DFT results

Task: estimate the PET-OMat-S (machine-learned potential) result for a (111) slab of Cu3Au-type Pt₃Mn (slab thickness = 4.5 Å).
Answer: surface energy γ 1.57 J m-2

Q: What does optB88-vdW give for a (010) slab of Ru₃Al [Immm] (slab thickness = 6.5 Å)?
A: The work function Φ is 5.19 eV.

Q: What does PBEsol give for a (010) slab of α-HGaO₂ (slab thickness = 7.4 Å)?
A: The E_vac − E_VBM is 6.71 eV.

Task: estimate the PBE result for TiTaCAl [R3m].
Answer: D(E) averaged from about 0.2 eV below to about 0.2 eV above EF 0.328 states/eV per atom and average electron speed at the Fermi level 3.640 10⁵ m/s

Q: What does SCAN give for Hf₃Ru₃BiAs₂ [P3]?
A: The calculated VBM–CBM gap is 0.00 eV.

Q: What does PBE+D3(BJ) give for a neutral In-on-Se antisite (site 1 of 2) in ε-InSe [P-6m2] (under -2% of biaxial strain in the (0001) plane, 32-atom cell) (remark: doubtful: the moment doesn't fit the electron count, so bands are partly filled on this k-mesh)?
A: The calculated largest Eg near the Fermi energy is 0.283 eV and the calculated energy separation between the highest filled and lowest empty states is 0.000 eV.
When undoped InSe (P-6m2) is measured, the band gap is 1.31 eV (4 K, near-band-edge photoluminescence peak).

Q: What does PET-MAD-S 1.6 (machine-learned potential) give for In₂Ga₂AlSb₅ [R3m]?
A: The atomic volume is 31.5 Å³/atom.

Q: What does PBE give for a neutral Mo vacancy in Hf2NbMoN4 [P-6m2] (32-atom cell)?
A: The D(E) averaged from about 0.4 eV below to about 0.4 eV above EF is 0.395 states/eV per atom.

Task: estimate the r2SCAN result for an I_Cl center in K₃BaSe₂Cl [P4/mmm] (sublattice concentration 1/4).
Answer: ΔE_sub 1.06 eV

Task: estimate the PBEsol result for a neutral v_N center (site 1 of 4) in ZrTi₂N₃ [P2/m] (24 atoms/cell).
Answer: average nearest-neighbor outward relaxation at the defect site 0.061 Å and maximum atomic displacement in the host lattice 0.110 Å

Q: What does PBEsol give for a Zn_Al center in TiNbAlC [P-3m1] (with 25% zinc)?
A: The a-axis length is 3.067 Å, the c is 13.71 Å, the average distance from the dopant site to its 12 nearest neighbors is 2.953 Å and the change in average atomic volume is -0.215 %.

Task: estimate the PBEsol result for a neutral v_Sn center (site 1 of 2) in Sn₃GeO₈ [Immm] (24-atom host supercell, chemical potentials taken from the elemental phases).
Answer: formation energy E_f 12.17 eV

Task: estimate the LDA result for an Al_Ge center in NbTi₃Si₂Ge₂ [Pmmm] (with 25% aluminum).
Answer: D(E) averaged from about 0.4 eV below to about 0.4 eV above EF 0.641 states/eV per atom

Q: What does PW91 give for Mg substituting for Ag (next to 2 Ag, 6 Mo and 4 Pt) in WMo3Pt2Ag2 [Pm] (25% Mg)?
A: The D(E) averaged from about 0.4 eV below to about 0.4 eV above EF is 0.799 states/eV per atom.

Task: estimate the PBE+D3(BJ) result for a free-standing 2D crystal of BiInSe₃ [R3m] (3L) (remark: doubtful).
Answer: electron affinity χ 5.43 eV

Task: estimate the PET-OMat-S (machine-learned potential) result for Ta₈NbWC₁₀ [P2/m].
Answer: bulk modulus 323 GPa

Task: estimate the PBEsol result for a neutral Rh_Pt center in RhPtAl₂ [P4/mmm] (32-atom simulation cell, -2.25% equibiaxial strain parallel to (001)).
Answer: average nearest-neighbor outward relaxation at the defect site -0.019 Å and maximum atomic displacement in the host lattice 0.048 Å

Q: What does r2SCAN give for Al substituting for Sn in half-Heusler HfNiSn [F-43m] (1 in 8)?
A: The ΔE_sub is 0.77 eV.

Task: estimate the PBEsol result for a neutral v_Ge center (site 3 of 5) in Ge₇Si [Cmm2] (32-atom supercell, Ge-rich conditions).
Answer: formation energy E_f 2.41 eV

Q: What does PBE give for Nb₂SiC [P4/mmm]?
A: The D(E) averaged from about 0.2 eV below to about 0.2 eV above EF is 0.529 states/eV per atom and the average electron speed at the Fermi level is 5.643 10⁵ m/s.

Task: estimate the PBEsol result for a neutral Al_Cu center in Cu₂InAlO₄ [P-3m1] (32 atoms/cell).
Answer: average nearest-neighbor outward relaxation at the defect site -0.077 Å and maximum atomic displacement in the host lattice 0.175 Å

Q: What does r2SCAN+SOC give for a (001) slab of zeta-Fe2N-type W₂C (slab thickness = 10.4 Å) (remark: doubtful: it includes the strain energy of another functional's geometry)?
A: The surface energy γ is 3.49 J m-2.

Q: What does PBE0 give for SiSn [P-6m2]?
A: The calculated largest Eg near the Fermi energy is 1.355 eV and the calculated energy separation between the highest filled and lowest empty states is 1.355 eV.

Q: What does PBEsol give for a sheet of ScIn2Al3S3Te6 (remark: doubtful)?
A: The work function Φ is 5.44 eV.